UAsS in P4/nmm, #129 by HSE06 -> mean atomic volume 21.4 Å3/atom [measured: volume = 20.18 Å³/atom (diffraction)]
Cu3ScAl2Se6 in C2, #5 by r2SCAN0 -> computed direct band gap 3.420 eV
Ta5W4Mo in P4/mmm, #123, under uniaxial strain of -3% in the [110] direction by HSE06 -> mean atomic volume 16.6 Å3/atom
PbNbS3 in Pm-3m, #221 by HSE06 (remark: doubtful: it includes the strain energy of another functional's geometry) -> ΔH_f -0.62 eV per atom
CuCo3 in P-6m2 by LDA (remark: doubtful: the average over energy may be far from the value at the Fermi level itself, and can even change the other way) -> density of electronic states g(E) within roughly 0.2 eV on either side of the Fermi level 0.998 states/eV per atom
Mo2V2STe7 in P3m1, #156 by rev-vdW-DF2 -> magnetization M 0.13 μB per atom
FeCo2Pt5 in Cm, #8 by PET-OMat-S (machine-learned potential) -> mean atomic volume 14.2 Å3/atom
WZnSi2 in I-4m2, #119, cell parameters taken from WZnAl2 by LDA -> density of electronic states g(E) within roughly 0.2 eV on either side of the Fermi level 0.617 states/eV per atom, average band velocity magnitude at E_F 4.182 10⁵ m/s
monoclinic AlNbO4 in C2/m by GW (G₀W₀@HSE06) -> computed band gap 6.20 eV
SrAuO2 in C2/m, #12, under uniaxial strain of -0.5% in the [010] direction by mBJ -> reciprocal of the direction-averaged inverse hole effective mass 0.890 m0
TiS2 in C2/m, #12 by r²SCAN -> mean atomic volume 22.1 Å3/atom [measured: TiS2 (P-3m1): volume = 18.96 Å³/atom (diffraction)]
Al5As4Bi in I-4 by HLE16 -> reciprocal of the direction-averaged inverse hole effective mass 0.254 m0
CsIrS2 in P63/mmc, #194 by HISS -> conduction-band effective mass 0.37 m0
TiIn2AlO6 in R3, #146, ε_biax = +2% in the (0001) plane, all other strains zero by LAK -> density of electronic states g(E) within roughly 0.2 eV on either side of the Fermi level 0.447 states/eV per atom, spin polarisation of the electronic states near the Fermi level 94.73 %, maximum site-projected spin moment 0.811 Bohr magnetons
Ti3Mo4 in I4/mmm by r²SCAN -> density of electronic states g(E) within roughly 0.2 eV on either side of the Fermi level 1.346 states/eV per atom
CsNa2NbO4 in I-42m by optB88-vdW -> computed band gap 3.92 eV
ScTa6Nb2 in P-3m1, #164 by PET-OMat-S (machine-learned potential) -> polycrystalline shear modulus in the Voigt-Reuss-Hill approximation 39.49 GPa, Young's modulus (Voigt–Reuss–Hill average) 109.2 GPa, second-order elastic constant C11 211.8 GPa, second-order elastic constant C12 140.6 GPa, second-order elastic constant C13 121.6 GPa, second-order elastic constant C33 201.7 GPa
LiHfRhSn in F-43m, #216 by r²SCAN -> ΔH_f -0.77 eV per atom
Sc3SbSe2Te4 in Pm by BEEF-vdW -> reciprocal of the direction-averaged inverse hole effective mass 0.704 m0, median of the optical transition energies 2.919 eV
C6H8Te4 in P1, #1, at 4 GPa by LDA -> computed direct band gap 0.510 eV
MgCu2-type ScNi2, at 10 GPa by PET-MAD-S 1.6 (machine-learned potential) -> frequency of the lowest Γ-point optical mode (negative values denote imaginary frequencies) 130.6 cm-1
Ta8Ru3Zn in P4/mmm, #123, at 12 GPa by LDA -> density of electronic states g(E) within roughly 0.4 eV on either side of the Fermi level 0.721 states/eV per atom
TaRhNi4 in F-43m, +2% biaxial strain in the (111) plane by HSE06 -> density of electronic states g(E) within roughly 0.2 eV on either side of the Fermi level 0.633 states/eV per atom, elastic strain energy 12.33 meV/atom, ⟨σ_∥⟩ (tension positive) 7.886 GPa
LaAlS3 in R-3c, #167 by HSE06 -> computed band gap 2.21 eV
CsYMnCl6 in P-31c, #163 by PBEsol -> magnetization M 0.56 μB per atom
Mn3Ge in Pm-3n, #223 by MACE-MPA-0 (machine-learned potential) -> polycrystalline shear modulus in the Voigt-Reuss-Hill approximation 59.86 GPa, Young's modulus (Voigt–Reuss–Hill average) 153.8 GPa, second-order elastic constant C11 248.5 GPa, second-order elastic constant C12 54.61 GPa, second-order elastic constant C44 42.89 GPa, Poisson's ratio (Voigt–Reuss–Hill average) 0.285
Sr4PBiS in I4mm, #107, at 1 GPa by HSE06 -> unit-cell parameter a 5.375 angstrom, c-axis length 16.65 angstrom, volumetric mass density 4.299 g/cm3, mean nearest-neighbor separation 2.910 angstrom, shortest S–neighbor distance in the first coordination shell 2.696 angstrom, largest S–ligand distance in the first coordination shell 3.057 angstrom
Ni2AgCu2Al5 in C2/m, +2.4% biaxial strain in the (010) plane, other dimensions held by EAM (force field) (remark: doubtful: it relaxed to a cell whose proportions differ from the given one's by over 8%) -> elastic strain energy 11.05 meV/atom, ⟨σ_∥⟩ (tension positive) 4.390 GPa
CrRuP in Pnma, at 5 GPa by HSE06 -> computed band gap 0.38 eV
Zn3Pb5S8 in Pm, #6 by PET-OMAD-S (machine-learned potential) -> frequency of the lowest Γ-point optical mode (negative values denote imaginary frequencies) 14.73 cm-1
naphthalene (C10H8), at 1.5 GPa by B3PW91 -> computed band gap 4.11 eV [measured: C10H8 (P21/c) at ambient pressure: optical gap = 3.9 eV (lowest singlet exciton)]
BaAgCl6 in R-3m, #166 by r²SCAN -> unit-cell parameter a 9.567 angstrom, c-axis length 7.895 angstrom, volumetric mass density 3.645 g/cm3, mean nearest-neighbor separation 2.543 angstrom